Computed values

According to PBEsol, InGa2AlP4 in Pm has a formation energy of -0.4 eV/atom.
According to PBE, rhombohedral Al4C2Sn in #160 has a formation energy of 0.1 eV/atom.
According to PBE, Sn6S3Se2Te in P4/mmm has a formation energy of -0.4 eV/atom.
At the LDA level, hexagonal aluminium nitride in #194 (remark: doubtful: it includes the strain energy of another functional's geometry) shows a formation energy of -1.5 eV/atom. As measured, AlN (P63mc) has a formation enthalpy of -75.6 kcal/mol, or -1.64 eV/atom (single crystal, 298.15 K, oxygen combustion calorimetry).
According to optB88-vdW, tetragonal Ge2Hf3 in #127 (remark: doubtful: it includes the strain energy of another functional's geometry) has a formation energy of -0.6 eV/atom.
At the PBE level, monoclinic GeO6PbSi in #3 shows a formation energy of -1.6 eV/atom.
At the SevenNet-0+D3(BJ) (machine-learned potential) level, Sc6AlN7 in Immm shows a formation energy of -2.0 eV/atom.
At the MACE-MPA-0 (machine-learned potential) level, monoclinic CrFe3 in #12 shows a formation energy of 0.1 eV/atom.
According to PBEsol, GaAl2AsSb2 in P3m1 has a formation energy of -0.2 eV/atom.
At the PBEsol level, VIr3 in Pm-3m shows a formation energy of -0.5 eV/atom.
At the AM05 level, AgCuCl2 in P4/mmm shows a formation energy of -0.3 eV/atom.
According to rev-vdW-DF2, trigonal Mo2Se7TeW2 in #156 has a formation energy of -0.5 eV/atom.
According to r2SCAN+rVV10, tetragonal Cd3Se2SnTe2 in #99 (remark: doubtful: it includes the strain energy of another functional's geometry) has a formation energy of -0.5 eV/atom.
According to r²SCAN, BaTe3 in P-421m has a formation energy of -1.1 eV/atom.
According to PET-OMat-S (machine-learned potential), CuAuClI in Pmm2 has a formation energy of -0.2 eV/atom.
At the PBE level, monoclinic Ge2Pd5PtSi in #6 shows a formation energy of -0.6 eV/atom.
According to r2SCAN+D4, hexagonal cadmium(II) telluride in #194 (remark: doubtful: it includes the strain energy of another functional's geometry) has a formation energy of -0.4 eV/atom. Experiment gives CdTe (F-43m) a formation enthalpy of -0.479 eV/atom (single crystal, 298 K).
At the r²SCAN level, Zr2Sn3O10 in Cmmm shows a formation energy of -2.6 eV/atom.
At the LDA level, rhombohedral indium gallium zinc oxide in #160 shows a formation energy of -1.9 eV/atom.
According to PBEsol, LuScNiO4 in I4mm has a formation energy of -2.5 eV/atom.
According to PBEsol, tetragonal ordered HgSe0.8Te0.2 in #119 has a formation energy of -0.2 eV/atom.
According to PBE, monoclinic Ba3Li2Ni2Sn8 in #12 has a formation energy of -0.5 eV/atom.
At the LDA level, NiAs-type chromium monoantimonide (remark: doubtful: it includes the strain energy of another functional's geometry) shows a formation energy of 0.2 eV/atom. Experiment gives it a formation enthalpy of -0.031 eV per atom (give or take 0.028, at 298 K, by direct synthesis calorimetry).
According to MACE-MPA-0 (machine-learned potential), orthorhombic cadmium metastannate in #29 has a formation energy of -1.5 eV/atom.
At the PET-OMAD-S (machine-learned potential) level, tetragonal PbPtSeTe in #123 shows a formation energy of -0.1 eV/atom.
According to PET-MAD-S 1.6 (machine-learned potential), rhombohedral BCGeV in #160 (remark: doubtful: it includes the strain energy of another functional's geometry) has a formation energy of 0.1 eV/atom.
According to PBEsol, orthorhombic O5TiW in #31 has a formation energy of -2.5 eV/atom.
According to PBE+D3, Rb3Cl2Br in P-6m2 (remark: doubtful: it includes the strain energy of another functional's geometry) has a formation energy of -2.0 eV/atom.
At the PET-OMAD-S (machine-learned potential) level, ScGaN2 in P4/mmm shows a formation energy of -1.1 eV/atom.
According to PBEsol, cubic calcium zirconium oxide in #221 has a formation energy of -3.2 eV/atom. Experimentally, CaZrO3 (Pnma) has a formation enthalpy of -1776 kJ/mol (powder, 298.15 K, hydrofluoric acid solution calorimetry).
At the r²SCAN level, orthorhombic F4FeMn in #65 (remark: doubtful: it includes the strain energy of another functional's geometry) shows a formation energy of -2.6 eV/atom.
According to PBEsol, monoclinic Ca2O6PtTi in #12 has a formation energy of -2.4 eV/atom.